Calculated properties

According to GGA-PBEsol, tetragonal AlPO4 in I-4, #82 (uniaxially strained by +1.2% along [110]) (remark: without LO-TO splitting) has a highest phonon wavenumber at q = 0 (without LO–TO splitting) of 1097 cm^-1.
According to PET-MAD-S 1.6+D3(BJ) (machine-learned potential), HfSSe in C2/m (at 1.5 GPa) (remark: without LO-TO splitting) has a highest phonon wavenumber at q = 0 (without LO–TO splitting) of 312 cm^-1.
According to MACE-MPA-0 (machine-learned potential), tetragonal barium bismuth niobium oxide (Ba2BiNbO6) in P4/mmm, #123 (remark: without LO-TO splitting) has a highest phonon wavenumber at q = 0 (without LO–TO splitting) of 672 cm^-1.
Experimentally, Si0.5Ge0.5 (diamond-type random alloy, Fd-3m) has a highest zone-centre phonon of 490 cm⁻¹ (film, 300 K, Raman scattering). According to PET-OMAD-S (machine-learned potential), SiGe in P-3m1 (+3% biaxial strain in the (0001) plane) (remark: without LO-TO splitting) has a highest phonon wavenumber at q = 0 (without LO–TO splitting) of 444 cm^-1.
At the Stillinger-Weber (force field) level, CdZnSeTe in Pmm2 (remark: without LO-TO splitting) shows a highest phonon wavenumber at q = 0 (without LO–TO splitting) of 302 cm^-1.
According to Tersoff (force field), trigonal SiC2 in P-3m1, #164 (biaxial ε∥ = +1%, (0001) plane) (remark: without LO-TO splitting) has a highest phonon wavenumber at q = 0 (without LO–TO splitting) of 2624 cm^-1.
At the GGA-PBEsol level, a sheet of indium gallium selenide (InGaSe2) (under an in-plane biaxial strain of +2%) (remark: without LO-TO splitting) shows a highest phonon wavenumber at q = 0 (without LO–TO splitting) of 264 cm^-1.
According to GGA-PBE, rhombohedral CaZnAsI in R3m, #160 (remark: without LO-TO splitting) has a highest phonon wavenumber at q = 0 (without LO–TO splitting) of 219 cm^-1.
According to MEAM (force field), hexagonal intermetallic TiAl in P-6m2, #187 (biaxial ε∥ = +2%, (0001) plane) (remark: without LO-TO splitting) has a highest phonon wavenumber at q = 0 (without LO–TO splitting) of 447 cm^-1.
At the GGA-PBE level, Mg2PdZn in P4/mmm (-3% uniaxial strain along [110], other dimensions held) (remark: without LO-TO splitting) shows a highest phonon wavenumber at q = 0 (without LO–TO splitting) of 321 cm^-1.
At the SevenNet-l3i5 (machine-learned potential) level, tetragonal intermetallic TiTaCoAl5 in P4/mmm, #123 (remark: without LO-TO splitting) shows a highest phonon wavenumber at q = 0 (without LO–TO splitting) of 352 cm^-1.
At the GGA-PBEsol level, tetragonal yttrium ruthenium silicide (YRu2Si2) in I4/mmm, #139 (remark: without LO-TO splitting) shows a highest phonon wavenumber at q = 0 (without LO–TO splitting) of 403 cm^-1.
At the GGA-PBEsol level, cubic cesium potassium telluride (CsKTe) in F-43m, #216 (fixed CsKSe cell) (remark: without LO-TO splitting) shows a highest phonon wavenumber at q = 0 (without LO–TO splitting) of 118 cm^-1.
According to GGA-PBE, TaGe in F-43m (remark: without LO-TO splitting) has a highest phonon wavenumber at q = 0 (without LO–TO splitting) of 235 cm^-1.
At the PET-OMat-S+D3(BJ) (machine-learned potential) level, rhombohedral Al2NP in R3m, #160 (uniaxially strained by -1.5% along [0001]) (remark: without LO-TO splitting) shows a highest phonon wavenumber at q = 0 (without LO–TO splitting) of 662 cm^-1.
At the DFT-LDA level, tetragonal mercury bromide (HgBr2) in P4_2/nmc, #137 ((001) plane strained biaxially by -3%, remaining dimensions unchanged) (remark: without LO-TO splitting) shows a highest phonon wavenumber at q = 0 (without LO–TO splitting) of 185 cm^-1.
According to PET-OMat-S (machine-learned potential), rhombohedral InGaAsSb in R3m, #160 (remark: without LO-TO splitting) has a highest phonon wavenumber at q = 0 (without LO–TO splitting) of 228 cm^-1.
According to optB88-vdW, wurtzite MgTe in P6_3mc, #186 (biaxial ε∥ = +1.5%, (0001) plane) (remark: without LO-TO splitting) has a highest phonon wavenumber at q = 0 (without LO–TO splitting) of 256 cm^-1.
At the PET-OMat-S (machine-learned potential) level, CaZrAl8 in C2/m (remark: without LO-TO splitting) shows a highest phonon wavenumber at q = 0 (without LO–TO splitting) of 335 cm^-1.
At the MACE-MPA-0 (machine-learned potential) level, tetragonal NiC3P4 in I-42m, #121 (remark: without LO-TO splitting) shows a highest phonon wavenumber at q = 0 (without LO–TO splitting) of 435 cm^-1.
According to Stillinger-Weber (force field), trigonal Zn2HgSeTe2 in P3m1, #156 (remark: without LO-TO splitting) has a highest phonon wavenumber at q = 0 (without LO–TO splitting) of 303 cm^-1.
According to PET-MAD-S 1.6 (machine-learned potential), cubic perovskite PbSnO3 (remark: without LO-TO splitting) has a highest phonon wavenumber at q = 0 (without LO–TO splitting) of 678 cm^-1.
At the GGA-PBE level, a sheet of BN (remark: without LO-TO splitting) shows a highest phonon wavenumber at q = 0 (without LO–TO splitting) of 1346 cm^-1.
According to r2SCAN meta-GGA, ZrBeSi in P63/mmc (-0.75% biaxial strain in the (10-10) plane) (remark: without LO-TO splitting) has a highest phonon wavenumber at q = 0 (without LO–TO splitting) of 684 cm^-1.
At the PET-OMat-S (machine-learned potential) level, monoclinic platinum palladium nickel germanide (Pt2PdNiGe4) in Pm, #6 (remark: without LO-TO splitting) shows a highest phonon wavenumber at q = 0 (without LO–TO splitting) of 247 cm^-1.
In the lab, Sb2Te3 (R-3m) at ambient pressure shows a highest zone-centre phonon of 166.4 cm⁻¹ (Raman). At the r2SCAN+rVV10 level, rhombohedral Sb2Te3 in R-3m, #166 (external pressure of 6 GPa) (remark: without LO-TO splitting) shows a highest phonon wavenumber at q = 0 (without LO–TO splitting) of 184 cm^-1.
According to PET-OMAD-S (machine-learned potential), orthorhombic intermetallic WMo3 in Cmmm, #65 (uniaxially strained by -3% along [010]) (remark: without LO-TO splitting) has a highest phonon wavenumber at q = 0 (without LO–TO splitting) of 256 cm^-1.
According to PET-OMat-S (machine-learned potential), monoclinic indium thallium aluminum arsenide (InTlAlAs3) in Cm, #8 (remark: without LO-TO splitting) has a highest phonon wavenumber at q = 0 (without LO–TO splitting) of 321 cm^-1.
According to MACE-MPA-0 (machine-learned potential), cubic sodium silver oxide (Na3AgO) in Pm-3m, #221 (biaxial ε∥ = -1.6%, (001) plane) (remark: without LO-TO splitting) has a highest phonon wavenumber at q = 0 (without LO–TO splitting) of 312 cm^-1.
Experiment gives C (diamond, Fd-3m) a highest zone-centre phonon of 1332 cm⁻¹ (single crystal, Raman). At the SCC-DFTB (tight binding) level, lonsdaleite (C) in P63/mmc (remark: without LO-TO splitting) shows a highest phonon wavenumber at q = 0 (without LO–TO splitting) of 1422 cm^-1.
When BiSbTe3 (alloy, R-3m) is measured, the highest zone-centre phonon is 155.5 cm⁻¹ (Raman). According to PET-OMAD-S (machine-learned potential), orthorhombic BiSbTe3 in Immm, #71 (remark: without LO-TO splitting) has a highest phonon wavenumber at q = 0 (without LO–TO splitting) of 144 cm^-1.
At the GGA-PBEsol level, stannite-type CuZn2GaS4 (remark: without LO-TO splitting) shows a highest phonon wavenumber at q = 0 (without LO–TO splitting) of 350 cm^-1.